Computed values

We ran PBE+D4+U on Cs2CuAlBr6 (space group Fm-3m) and found that its theoretical Eg (direct) is 1.000 eV. When AlOCl (space group Pmmn) (+1% uniaxial strain along [100]) is calculated with HSE06@PBE, the theoretical Eg (direct) is 7.466 eV. Experimentally, Lu2O3 (Ia-3) has a band gap of 5.79 eV (optical spectra). We ran HSE06@PBE on A-type Lu2O3 and found that its theoretical Eg (direct) is 5.766 eV. When ordered Cs0.5K0.5Br (space group P-3m1) (-0.75% biaxial strain parallel to (0001)) is calculated with LDA (VWN), the theoretical Eg (direct) is 3.986 eV. When TaLiO3 (R3c) is measured, the smallest direct gap is 4.9 eV (298 K). When TaLiO3 (space group Cmcm) is calculated with PBEsol, the theoretical Eg (direct) is 3.764 eV. When ZrHfS2Se2 (space group Cm) (ε_[001] = +2.25%, uniaxial) is calculated with GW (G0W0 from PBE), the theoretical Eg (direct) is 1.212 eV. When ordered Mg0.5Zn0.5Se (space group P3m1) (ε_[0001] = +2.25%, uniaxial) is calculated with HSE06@PBE, the theoretical Eg (direct) is 2.583 eV. When CdHgSSe (space group Pmm2) is calculated with mBJ, the theoretical Eg (direct) is 1.070 eV. We ran PBE on GeSi5C6 (space group P3m1) and found that its theoretical Eg (direct) is 3.159 eV. We ran HSE06@PBE on HfSiO4 (space group I-4m2) and found that its theoretical Eg (direct) is 5.861 eV. We ran PBE on ZrSi2O6 (space group C222) and found that its theoretical Eg (direct) is 5.243 eV. When Ti3ZrSr4O12 (space group Pmmm) (+1% biaxial strain parallel to (010)) is calculated with MS2, the theoretical Eg (direct) is 2.413 eV. We ran HSE06@PBE on ordered Cd0.875Zn0.125S (space group P3m1) (cell parameters taken from Cd7ZnSe8) and found that its theoretical Eg (direct) is 1.772 eV. We ran HSE06@PBE on Ge2BiSbS5 (space group Cm) and found that its theoretical Eg (direct) is 0.810 eV. We ran HSE06 on ZrSrO3 (space group Pm-3m) (pressurized to 5 GPa) and found that its theoretical Eg (direct) is 5.319 eV. We ran GLLB-SC on a 2D slab of ordered PbS0.5Se0.5 (ε = +4% along the shortest lattice translation, zero transverse strain) and found that its theoretical Eg (direct) is 2.401 eV. When ScTaO4 (space group Cmmm) (-3.6% biaxial strain in the (001) plane) is calculated with GW (G0W0 from PBE), the theoretical Eg (direct) is 4.106 eV. We ran HSE06@PBE on SnGeSi4 (space group Imm2) (-2.25% biaxial strain parallel to (001)) (remark: doubtful: the step to a band edge, which was taken from another method's bands, may not hold here) and found that its theoretical Eg (direct) is 0.998 eV. We ran r2SCAN on MgZnF4 (space group Cmmm) (+1.5% shear strain between [010] and [001]) and found that its theoretical Eg (direct) is 5.585 eV. We ran HSEsol on a 2D slab of Sb2Te3 and found that its theoretical Eg (direct) is 1.121 eV. When AlIn2ScO6 (space group R3) (uniaxial strain ∥ [0001]: +2%, transverse dimensions constant) is calculated with MS2, the theoretical Eg (direct) is 2.829 eV. When ZnSn7O8 (space group Cm) is calculated with rev-vdW-DF2, the theoretical Eg (direct) is 0.566 eV. When unstrained HgAgAsS3 (Cc) is measured, the band gap is 1.9 eV (powder). We ran r2SCAN on HgAgAsS3 (space group Cc) (-1.5% biaxial strain parallel to (001)) and found that its theoretical Eg (direct) is 1.574 eV. We ran HSE06@PBE on GaB3N3P (space group Pmm2) and found that its theoretical Eg (direct) is 2.643 eV.